Computed values

compound  space group  case  method  remark  result  measured
MoRu  P4/mmm  -  MACE-MPA-0 (machine-learned potential)  -  formation energy 0.1 eV atom⁻¹  -
trigonal ordered Hf1.5Ti1.5C2  No. 156  -  DFT-PBEsol  -  average volume per atom 14 A^3/atom  -
orthorhombic BiBrO2Sr  No. 63  -  DFT-HSE06  -  calculated band gap E_g 4.3 eV  -
rhombohedral Bi2MgNi2Ti  No. 160  under biaxial strain of -1% in the (0001) plane  DFT-PBEsol  -  strain perpendicular to the (0001) plane 0.783 %  -
GdNi5  P6/mmm  -3% uniaxial strain along [11-20]  MACE-MPA-0 (machine-learned potential)  -  average volume per atom 14 A^3/atom  unstrained GdNi5 (P6/mmm): volume = 13.76 Å³/atom (diffraction)
orthorhombic ordered Ga0.6In0.4Sb  No. 44  -  PET-MAD-S 1.6 (machine-learned potential)  -  formation energy -0.2 eV atom⁻¹  -
hexagonal germanium dioxide (GeO2)  No. 181  -  DFT-PBEsol  -  ρ 3.463 g/cm³; lattice parameter a 5.408 Å  GeO2 (α, tetragonal, P42/mnm): density = 6.239 g/cm³ (293 K)
Cu3Au-type MnPt3  -  treated as non-magnetic  revPBE  -  electronic density of states near the Fermi level (within about 0.4 eV) 1.989 states/eV per atom  -
monoclinic HfI2P2Sn  No. 6  under biaxial strain of -3% in the (100) plane  PBE+D3(BJ)  -  calculated band gap E_g 0.0 eV  -
monoclinic ordered LiCl0.75Br0.25  No. 12  +2.4% (010) biaxial strain, out-of-plane dimension fixed  DFT-PBE  doubtful  directionally averaged hole effective mass (harmonic mean) 1.101 m0  -
orthorhombic Co2GaTm6  No. 71  -  DFT-PBE  -  lattice parameter a 9.111 Å; cell length b 9.379 Å; unit-cell edge length c 9.720 Å  -
cubic CaMoO3  No. 221  under 20 GPa  DFT-PBE  -  electronic density of states near the Fermi level (within about 0.2 eV) 0.323 states/eV per atom  -
rock-salt gallium arsenide  No. 225  -  DFT-PBE  -  electronic density of states near the Fermi level (within about 0.2 eV) 0.578 states/eV per atom; average Fermi velocity 9.252 10⁵ m/s; total energy per atom referenced to the wurtzite (B4) structure 297.4 meV atom⁻¹  -
tetragonal PbSe4SnZn  No. 82  -1% uniaxial strain parallel to [001]  PET-OMAD-S (machine-learned potential)  -  average volume per atom 30 A^3/atom  -
orthorhombic HfN2VZr2  No. 38  in the HfZr2TiN2 lattice  DFT-PBEsol  -  calculated band gap E_g 0.0 eV  -
cubic diamond (carbon)  -  under uniaxial strain of -1.5% in the [110] direction, other dimensions fixed  GW (G0W0@PBE)  -  calculated band gap E_g 5.3 eV  C (diamond, Fd-3m): band gap = 5.47 eV (undoped)